DFT results

We ran SevenNet-0 (machine-learned potential) on Co2OTe (space group P21/m) (remark: doubtful) and found that its bulk modulus is 148 GPa.
When monoclinic Hf3MoSi4 (space group Pm) is calculated with MACE-MPA-0 (machine-learned potential), the bulk modulus is 161 GPa.
When monoclinic Al4P2AsSb (space group Cm) is calculated with GFN1-xTB (tight binding), the bulk modulus is 70 GPa.
When orthorhombic NbTa2Si6 (space group C222) is calculated with MACE-MPA-0 (machine-learned potential), the bulk modulus is 247 GPa.
When In4S3Se3 (space group R32) is calculated with r2SCAN, the bulk modulus is 74 GPa.
We ran MACE-MPA-0 (machine-learned potential) on trigonal InAlSb2 (space group P3m1) and found that its bulk modulus is 44 GPa.
When orthorhombic Mo3SnS4Se4 (space group Pmm2) is calculated with GFN1-xTB (tight binding) (remark: doubtful: it relaxed to a cell whose proportions differ from the given one's by over 8%), the bulk modulus is 50 GPa.
We ran SevenNet-0 (machine-learned potential) on orthorhombic HfZrSiGeO8 (space group Imm2) and found that its bulk modulus is 219 GPa.
We ran PBEsol on cubic Mg2AgCd (space group Fm-3m) and found that its bulk modulus is 63 GPa.
When monoclinic InSe is calculated with LDA, the bulk modulus is 34 GPa. Measurements on it find a bulk modulus of 44 GPa (equation-of-state fit).
We ran MACE-MPA-0 (machine-learned potential) on monoclinic InGaAlAs3 (space group Cm) and found that its bulk modulus is 62 GPa.
We ran LDA on monoclinic ZrO2 (space group P21/c) and found that its bulk modulus is 165 GPa. Measurements on it find a bulk modulus of 210 GPa (ZrO2 type, 7-coordinated).